Simulation summary

SCAN predicts that intermetallic W3Mo2 (No. 69) (-3% equibiaxial strain in (001), other strain components zero) has a calculated band-gap energy of 0.0 eV. DFT (PBEsol) gives indium aluminum antimonide (InAlSb2) (No. 115) (biaxially strained by -0.75% in the (001) plane) an atomic volume of 31 Å³ per atom. PBE+U gives V2Ni2AgO8 (P21/c) a lattice constant a of 6.512 angstrom, a unit-cell parameter b of 8.440 angstrom, a c-axis lattice parameter of 6.382 angstrom and a conventional unit cell angle β of 117.1 deg. DFT (r2SCAN) predicts that an isolated sheet of tin zirconium sulfide (Sn2ZrS6) (keeping the Sn2GeS6 lattice) has an ionisation energy of 7.0 eV. hybrid DFT (HSE06) gives GeSi3 (No. 115) a calculated minimum vertical band gap of 1.283 eV. DFT-LDA gives CaCu5-type GdCo5 a magnetic moment per atom of 2.4 Bohr magnetons per atom. Experiment gives GdCo5 (P6/mmm) a saturation moment per atom of 0.217 μB (CaCu5 type, 1.4 K). PBE+U predicts that Li2SrCrO4 (P3121) has an enthalpy of formation of -2.5 eV/atom. DFT (PBE) gives Al2TaNbO8 (Cm) (-1.5% biaxial strain in the (001) plane) a lattice constant a of 12.07 angstrom, a unit-cell parameter b of 3.744 angstrom, a c-axis lattice parameter of 6.579 angstrom, a mass per unit volume of 5.337 g cm⁻³, an average nearest-neighbor distance ⟨d_NN⟩ of 1.860 angstrom and a minimum first-shell distance around Al of 1.823 angstrom. PET-OMAD-S (machine-learned potential) gives intermetallic BaHfPt2 (No. 38) a lowest q = 0 optical phonon frequency ν_opt (minus sign if imaginary) of 52.59 cm^-1. DFT (PBEsol) gives HgSO4 (F-43m) (at 4 GPa) an electron effective mass of 0.46 m_0. PBEsol+U predicts that HZO (HfZrO4) (No. 8) (keeping the HfTiO4 lattice) has a calculated band-gap energy of 4.7 eV. EAM (force field) predicts that L10 NiCu (biaxially strained by +4.5% in the (100) plane) has a lowest q = 0 optical phonon frequency ν_opt (minus sign if imaginary) of 148.2 cm^-1. rev-vdW-DF2 gives Fe2PI (No. 156) (keeping the Mn2PI lattice) an average nearest-neighbor distance ⟨d_NN⟩ of 2.388 angstrom and a mean distance between the Fe site and its first-shell neighbors of 2.389 angstrom. PW91 gives intermetallic MnCoNi2 (No. 47) (under uniaxial strain of +1% in the [001] direction) a calculated band-gap energy of 0.0 eV. DFT (PBEsol) predicts that lead cadmium tin sulfide (PbCdSn2S4) (No. 12) (biaxially strained by -1.5% in the (100) plane) has a strain energy of 2.688 meV/atom and an average in-plane stress (tensile positive) of -1.185 GPa. rSCAN predicts that cobalt palladium germanide (CoPdGe2) (No. 31) (under uniaxial strain of +3% in the [100] direction) has a density of states within about 0.2 eV of the Fermi energy of 0.270 states/eV per atom, a strain energy of 2.478 meV/atom and a uniaxial tensile stress (negative in compression) of 2.341 GPa. DFT (PBEsol) gives intermetallic YTaAg3Ga3 (No. 115) (biaxially strained by +1% in the (110) plane) a calculated band-gap energy of 0.0 eV. DFT (PBEsol) predicts that monoclinic sodium hydroxide (biaxially strained by +0.75% in the (010) plane) has a lattice constant a of 3.432 angstrom, a unit-cell parameter b of 3.363 angstrom, a c-axis lattice parameter of 5.697 angstrom, a mass per unit volume of 2.111 g cm⁻³, an average nearest-neighbor distance ⟨d_NN⟩ of 1.421 angstrom and a minimum first-shell distance around H of 0.978 angstrom. As measured, unstrained NaOH (Cmcm) has a density of 2.03 g/cm³. WC predicts that Cr2AlB2 MAB phase (biaxially strained by +1% in the (100) plane) has a density of states within about 0.2 eV of the Fermi energy of 0.470 states/eV per atom. GW (G₀W₀@PBE) gives cubic potassium hexachlorotellurate a calculated band-gap energy of 4.0 eV. DFT (PBEsol) gives Rb2KAsF6 (No. 225) an orientationally averaged effective hole mass (harmonic average) of 1.919 m_0. DFT (PBE) gives hafnium zirconium titanium sulfide (HfZrTi2S8) (No. 35) a mass per unit volume of 3.999 g cm⁻³, an average nearest-neighbor distance ⟨d_NN⟩ of 2.397 angstrom, a lattice constant a of 8.492 angstrom, a unit-cell parameter b of 8.501 angstrom, a c-axis lattice parameter of 7.155 angstrom and a mean distance between the sulfur site and the 3 closest atoms of 2.493 angstrom. DFT (r2SCAN) predicts that thallium arsenic selenide (Tl3AsSe3) (No. 160) (external pressure of 2 GPa) (remark: doubtful) has a longest Tl bond length in the first coordination shell of 3.947 angstrom. DFT (PBEsol) gives CuAgCl2 (P-4m2) an atomic volume of 22 Å³ per atom. HSE06@PBE predicts that GaBS2 (No. 187) (biaxially strained by +1.2% in the (0001) plane) has a calculated band-gap energy of 2.2 eV. DFT-LDA predicts that AgAl (Pm) (+3% biaxial strain in the (001) plane) has a density of states within about 0.2 eV of the Fermi energy of 0.301 states/eV per atom. DFT (PBE) gives TiNiSi2 (P4/mmm) (remark: doubtful: it includes the strain energy of another functional's geometry) an enthalpy of formation of -0.5 eV/atom. Tersoff (force field) predicts that open-framework Si (Si24) (Cmcm) (-3.6% uniaxial strain along [010]) has an atomic volume of 22 Å³ per atom. Measurements on unstrained Si (Fd-3m) find a volume of 20.02 Å³/atom (diffraction). MACE-MPA-0 (machine-learned potential) gives WMo5C6 (Amm2) (-1.5% uniaxial strain along [001]) an atomic volume of 10 Å³ per atom. PET-OMat-S (machine-learned potential) gives Pt2PdIrSi4 (Pm) an atomic volume of 15 Å³ per atom. HSE06@PBE gives an isolated sheet of LaTe2I2 a calculated minimum vertical band gap of 1.871 eV. DFT (PBEsol) gives intermetallic TaTiW2 (No. 216) (remark: without LO-TO splitting) a highest-frequency Γ mode without LO–TO splitting of 266 cm^-1.